Simulation summary

Calculations on a neutral W vacancy (next to 4 Pd, 6 Pt and 2 W) in W2Pt3Pd in Pmm2 (36-atom cell) with DFT-HSE06 yield a DOS near EF (about ±0.4 eV) of 0.422 states/eV per atom.
With DFT-PBEsol, we obtain for the (100) surface of CaPd2SiP in I4mm (8.2 Å film) a specific surface energy of 1.25 J/m2.
Calculations on a Cd-for-Cu substitution in Cu2Sc2Ba3O5S2 in I4/mmm (1 out of 4) with DFT-r2SCAN yield a cell parameter a of 4.165 Å, a lattice parameter c of 27.84 Å, a ⟨dNN⟩ (dopant site, 4-fold coordination) of 2.698 Å and a relative variation of the volume per atom of 3.545 %.
Calculations on SnInLa3CaGe4 in Pm with DFT-r2SCAN yield a DOS near EF (about ±0.4 eV) of 0.397 states/eV per atom and an energy relative to the composition-weighted average of La4InSnGe4 and Ca4InSnGe4 in their P4/m forms of -9.335 meV/atom.
With DFT-PBEsol, we obtain for A15 Nb3Sn in Pm-3n an enthalpy of formation of -0.22 eV/atom. Measurements on NbSn0.3333 (alloy, Pm-3n) find a formation enthalpy of -21.59 kJ/mol (298 K, Knudsen effusion mass spectrometry at high temperature).
With optB88-vdW, we obtain for the neutral In vacancy (site 3 of 5) in In2PAs in Pmm2 (32-atom simulation cell) (remark: doubtful) a total spin magnetic moment of the cell of 0.909 μB.
With r2SCAN+D3(BJ)-ATM, we obtain for a P-for-O substitution in IrSr4O6 in R-3c (1 out of 24) a total spin magnetic moment of the cell of 3 μB and a maximum local spin moment of 0.512 μB.
Calculations on Ca4Sr2Ba in P3m1 with PET-MAD-S 1.6 (machine-learned potential) (remark: without LO-TO splitting) yield a maximum zone-center phonon frequency (no LO-TO splitting) of 142 1/cm.
Calculations on a Pt-for-Sc substitution (site 1 of 2) in Sc2S3 in Fddd (1 out of 16) with DFT (LDA) (remark: doubtful: it includes the strain energy of another functional's geometry) yield a substitutional energy of 5.31 eV.
Calculations on a neutral Al-on-Fe antisite in Al2FeB2 in P4/mbm (40-atom simulation cell) with DFT-HSE06 yield a DOS near EF (about ±0.4 eV) of 0.182 states/eV per atom, a degree of spin polarisation around EF of -15.72 %, a total spin magnetic moment of the cell of 7.257 μB and a maximum local spin moment of 1.706 μB.
With DFT-r2SCAN, we obtain for Pt5Mg2P2 in P4/mmm a calculated VBM–CBM gap of 0.00 eV.
With DFT-r2SCAN, we obtain for Zn3MgO4 in I4/mmm a cell parameter a of 4.250 Å and a lattice parameter c of 8.519 Å.
Calculations on the Zr3YC2S2(11-20) surface in P3m1 (3.4 Å thin film) with DFT-PBEsol yield a DOS near EF (about ±0.2 eV) of 0.586 states/eV per atom.
Calculations on Mo3V8Hf in P3m1 with DFT-PBEsol yield a calculated VBM–CBM gap of 0.00 eV.
Calculations on Pd5NbMg4 in P4/mmm with DFT-PBEsol (remark: without LO-TO splitting) yield a maximum zone-center phonon frequency (no LO-TO splitting) of 302 1/cm.
With r2SCAN+rVV10, we obtain for 6H-BaRuO3 in P63/mmc a DOS near EF (about ±0.4 eV) of 0.632 states/eV per atom.
Calculations on a 2D form of SnCu2Cl6 in R3 (1-layer-thick film) with rVV10 yield an ionization potential (IP) of 6.22 eV.
With DFT (LDA), we obtain for V substituting for Bi in Bi4Si3O12 in I-43d (1 in 8) (remark: doubtful) a calculated largest energy gap near the Fermi level of 1.854 eV. In the lab, undoped Bi4Si3O12 (I-43d) shows an optical gap of 4.35 eV (single crystal, transmission cut-off wavelength).
Calculations on an Al-for-Ga substitution in GaCd2AgSe4 in Pm (1 out of 4) with DFT-r2SCAN yield a substitutional energy of -0.76 eV.
Calculations on the CuGe2As3(010) surface in Cc (17.8 Å thin film) with PBEsol+D3(BJ) (remark: doubtful: it includes the strain energy of another functional's geometry) yield a specific surface energy of 1.10 J/m2.
Calculations on the Ga3InAsSb3(11-20) surface in R3m (10.8 Å thin film) with DFT-HSE06 yield a calculated VBM–CBM gap of 1.06 eV.
With r2SCAN+rVV10, we obtain for a Sc-for-Bi substitution in kawazulite (Bi2Te2Se) (1 out of 14) a substitutional energy of -3.18 eV.
With DFT-r2SCAN, we obtain for the neutral O vacancy (next to 2 Zr) in TaZr2Ba3O9 in P-3m1 (30-atom simulation cell) a DOS near EF (about ±0.4 eV) of 0.240 states/eV per atom.
With DFT-r2SCAN, we obtain for rock-salt VN in Fm-3m a DOS near EF (about ±0.4 eV) of 0.855 states/eV per atom, a G_VRH of 177.5 GPa, a modulus of elasticity (Hill average) of 453.1 GPa, an elastic stiffness coefficient c11 of 663.2 GPa, an elastic stiffness coefficient c12 of 174.8 GPa and an elastic stiffness coefficient c44 of 143.1 GPa. In the lab, it shows a shear modulus of 159 GPa (isotropic average) and a Young's modulus of 380 GPa (cubic, 298 K). In the lab, VN (Fm-3m) shows a C11 of 533 GPa (film, line-focus acoustic microscopy), a C12 of 135 GPa (film, line-focus acoustic microscopy) and a C44 of 133 GPa (film, line-focus acoustic microscopy).
Calculations on the neutral Ni vacancy (next to 12 Ni) in Ni7Pd in Fm-3m (32-atom simulation cell) with HSE12s (remark: doubtful: the run may have ended in a false, metastable or unconverged electronic or spin state) yield a DOS near EF (about ±0.4 eV) of 0.292 states/eV per atom, a degree of spin polarisation around EF of -32.12 %, a total spin magnetic moment of the cell of 30.27 μB and a maximum local spin moment of 1.233 μB.
With r2SCAN+D3(BJ)-ATM, we obtain for the neutral Ga vacancy (site 1 of 4) in Ga9NAs8 in P31m (36-atom simulation cell, with respect to the elemental phases) (remark: doubtful) a ΔEf of 3.26 eV.
With DFT-HSE06, we obtain for a Ni-for-Co substitution in CoRu5NbTa in P4/mmm (1 out of 4) a DOS near EF (about ±0.4 eV) of 0.812 states/eV per atom.
With DFT-r2SCAN, we obtain for the Al5AuPtSr(100) surface in Imm2 (10.3 Å thin film) a DOS near EF (about ±0.2 eV) of 0.381 states/eV per atom.
Calculations on InScSe2 in R3m with DFT-PBEsol yield a DOS near EF (about ±0.4 eV) of 0.153 states/eV per atom.
With DFT-r2SCAN, we obtain for the (11-20) surface of In2Ga2N3As in R3m (8.9 Å film) an average distance from each atom to its closest neighbor of 2.025 Å, a slab thickness between the outermost nuclei of 8.629 Å and a minimum interatomic distance of 1.843 Å.
Calculations on Mg3CdIr4Rh4Al4 in P-43m with DFT-PBEsol (remark: doubtful) yield a DOS near EF (about ±0.4 eV) of 0.359 states/eV per atom.
Calculations on a Zn-for-Pd substitution (site 2 of 4) in Bi2AgPd9 in P4/mmm (1 out of 18) with DFT-PBEsol yield a DOS near EF (about ±0.4 eV) of 0.553 states/eV per atom.